When InRbO2 [R-3m] is calculated with G0W0 with spin-orbit coupling, the calculated electronic band gap is 4.19 eV. In experiments on Nb3KO8 (Cmcm), the volume is 14.91 Å³/atom (diffraction). When Nb3KO8 [Pm-3m] is calculated with r²SCAN, the average volume per atom is 10.7 A^3/atom.